Computed values

Sc2GaTiO5 [P21/m] was studied in r2SCAN+U, where its total magnetic moment per atom equals 0.00 Bohr magnetons per atom.

Within an optimally tuned hybrid with spin-orbit coupling, orthorhombic zinc tin nitride [Pna21] is found to have a calculated electronic band gap of 1.34 eV.

Measurements on Al0.4Ga0.6N (alloy, wurtzite, P63mc) find a band gap of 4.22 eV (film, 295 K, optical transmission). Ga3Al2N5 [P-6m2] was studied in DFT (r2SCAN), where its calculated electronic band gap equals 2.18 eV.

In the lab, SbSeI (Pnma) shows a formation enthalpy of -77.31 kJ/mol (powder, 298 K, electromotive force). SbSeI [Pnma] was studied in r2SCAN+rVV10, where its formation energy equals -0.37 eV atom⁻¹.

Within DFT (r2SCAN), La4GdO7 [R-3m] is found to have a volume of 16.4 A^3/atom.

Ba2SrFeN3 [P61] was studied in DFT (r2SCAN), where its theoretical density equals 5.08 g/cc, its energy relative to the most stable decomposition products equals 13 meV/atom and its cohesive energy per atom equals 4.31 eV atom⁻¹.

Within DFT (r2SCAN), Mn6PbSn [P-6m2] is found to have a theoretical density of 7.81 g/cc, an energy relative to the most stable decomposition products of 84 meV/atom, a cohesive energy per atom of 3.13 eV atom⁻¹ and a DOS at EF of 0.65 per eV per atom.

Within vdW-DF-cx, PdS2O7 (palladium(II) disulfate) [P21/c] is found to have a theoretical density of 3.03 g/cc and an energy relative to the most stable decomposition products of 42 meV/atom.

ScFeRu2B2 [P-6m2] was studied in DFT (r2SCAN), where its K0 equals 168 GPa.

Cr2NbO6 [P63/mcm] was studied in r2SCAN+U, where its theoretical density equals 5.37 g/cc and its energy relative to the most stable decomposition products equals 334 meV/atom.

Al4Mo6O15 [R-3c] was studied in r2SCAN+U, where its volume equals 10.5 A^3/atom.

Experiment gives MnN (θ, tetragonally distorted rocksalt, I4/mmm) an ordered moment of 3.3 μB (for Mn, 298 K, neutron powder diffraction). Within DFT (r2SCAN), rock-salt manganese mononitride [Fm-3m] is found to have a maximum local magnetic moment of 3.30 Bohr magnetons, a saturation magnetization of 0.00 T, a modulus of the electron spin polarization P(EF) of 0.00 % and a lowest energy among non-FM spin configurations, referenced to FM of -121 meV per magnetic atom.

The (11-1) surface of Ag3F8 [P21/c] was studied in DFT (r2SCAN), where its surface energy per unit area equals 0.23 J m-2.

Within r2SCAN+rVV10, Cr3OsO6F2 [Immm] is found to have a volume of 10.3 A^3/atom.

Within hybrid DFT (HSE06), pseudowollastonite-type BaGeO3 [C2/c] is found to have an O2 release energy of 5.96 eV per molecule and a first-stage gravimetric O2 release capacity of 6.2 %.

Within r2SCAN+U, Y2Cu9O12 [P42/mmc] is found to have a volume of 11.1 A^3/atom.

Within DFT (r2SCAN), Mg3Co4Ge3 [I4/mmm] is found to have a theoretical density of 6.27 g/cc, an energy relative to the most stable decomposition products of 62 meV/atom, a cohesive energy per atom of 3.70 eV atom⁻¹ and a DOS at EF of 0.23 per eV per atom.

Experiment gives V3O5 (P2/c) a formation enthalpy of -1933 kJ/mol (298 K). V3O5 [P21/c] was studied in r2SCAN+U, where its formation energy equals -2.51 eV atom⁻¹.

Within DFT (r2SCAN), MgCuZn3 [R-3m] is found to have a total magnetic moment per atom of 0.00 Bohr magnetons per atom.

PtAu2CrO6 [P2] was studied in r2SCAN+U, where its volume equals 12.2 A^3/atom.

BaCoTe3 [P21/c] was studied in DFT (r2SCAN), where its total magnetic moment per atom equals 0.00 Bohr magnetons per atom.

Zr(HPO4)F2 [C2/m] was studied in r2SCAN+rVV10, where its formation energy equals -2.90 eV atom⁻¹.

Ti4CrMnAl2 [P-4m2] was studied in DFT (r2SCAN), where its maximum local magnetic moment equals 3.54 Bohr magnetons, its saturation magnetization equals 0.07 T and its modulus of the electron spin polarization P(EF) equals 69 %.

SiSe [P2221] was studied in r2SCAN+rVV10, where its calculated direct band gap equals 0.91 eV.